MoWTaP3 (space group Amm2, orthorhombic) by PBEsol → E_f -0.8 eV per atom
Pd by PBE → elastic modulus C44 63.22 GPa [lab value: C44 = 71.7 GPa (single crystal, 300 K, adiabatic)]
Ga4Se3S (space group R3m, rhombohedral), +1.6% biaxial strain in (0001), no Poisson relaxation by PBE+D3(BJ) → elastic strain energy 4.006 meV/atom, half-trace of the in-plane stress tensor (compression negative) 1.812 GPa
BiSbAs2O8 (space group Pm), +2% uniaxial strain along [001] by PBE → theoretical bandgap energy 3.0 eV
SiGe (space group Pm, monoclinic), +1.6% strain along [010], no Poisson relaxation by PW91 (remark: doubtful: the gap is so narrow that the bands may be inverted) → average electron effective mass 0.13 m_0
Sn4Co8Ho3 (space group P63mc, hexagonal) by PBE → a-axis lattice constant 8.881 Å, cell length c 7.422 Å
GaBiTe3, ultrathin sheet, keeping the BiSbTe3 lattice by WC (remark: doubtful) → ionization potential 4.5 eV
Al2Ga3BiN6 (space group P3m1, trigonal) by SCAN (remark: doubtful) → electronic density of states near the Fermi level (within about 0.4 eV) 0.224 states/eV per atom
Ge2SnSe2Te (space group Imm2, orthorhombic) by PET-OMat-S (machine-learned potential) → cell volume per atom 27 Å³/atom
InAlSe2Te (space group Cm), -0.75% uniaxial strain along [100] by PBE+D3(BJ) → maximum distance from Te to its first-shell neighbors 3.240 Å, mean ε_trans 0.164 %
Li2Cr3TeO8 (space group R-3m), +2.25% biaxial strain in the (10-10) plane by mBJ → maximum site-projected spin moment 2.695 μB
AlGaNP (space group Pmm2, orthorhombic), uniaxial [100] strain of +0.5% by TPSS → theoretical bandgap energy 0.0 eV
Hf4S7Se (space group Pm, monoclinic) by PET-OMAD-S+D3(BJ) (machine-learned potential) (remark: without LO-TO splitting) → highest phonon wavenumber at q = 0 (without LO–TO splitting) 330 1/cm
Ga2Th (space group P6/mmm, hexagonal), biaxial ε∥ = +0.75%, (0001) plane by LDA → cell volume per atom 21 Å³/atom [lab value: unstrained Ga2Th (P6/mmm): volume = 22.17 Å³/atom (diffraction)]
ZnFe2YP3 (space group Cmcm, orthorhombic) by PBE → theoretical gap between occupied and unoccupied bands at the sampled k-points (may overestimate the band gap, reported as 0 below 0.1 eV) 0.00 eV
2H-ZnS, +2% biaxial strain in (0001), no Poisson relaxation by PBE → elastic strain energy 6.919 meV/atom, half-trace of the in-plane stress tensor (compression negative) 3.103 GPa
AlYO3 (space group R32, rhombohedral) by AM05 (remark: doubtful: it includes the strain energy of another functional's geometry) → E_f -3.2 eV per atom [lab value: AlYO3 (perovskite, Pnma): formation enthalpy = -1813.4 kJ/mol (298 K)]
Sr3PdMnO6 (space group R-3c) by r²SCAN → magnetization M 0.0 Bohr magnetons per atom
Al2LuLaO6 (space group R32, rhombohedral) by PBE (remark: doubtful) → directional harmonic mean hole mass ⟨1/mh*⟩⁻¹ 0.948 m_0
Al3Ag10Cr2 (space group Immm, orthorhombic) by PBE → magnetization M 0.0 Bohr magnetons per atom
Sn2Y3Ca3 (space group Pmmm, orthorhombic), keeping the Ca3La3Sn2 lattice by revPBE → electronic density of states near the Fermi level (within about 0.2 eV) 1.090 states/eV per atom
CsCl-type CoAl by PBE → cell volume per atom 12 Å³/atom
Ta2Si2CGe3 (space group Cmm2, orthorhombic) by LDA (remark: doubtful: the cell's symmetry or starting geometry may have kept it from a lower structure) → maximum distance from Ge to its first-shell neighbors 3.016 Å
Si2N2O (space group Cmc21), +2.4% biaxial strain in the (001) plane, other dimensions held by PET-OMat-S (machine-learned potential) → elastic strain energy 15.68 meV/atom, half-trace of the in-plane stress tensor (compression negative) 8.739 GPa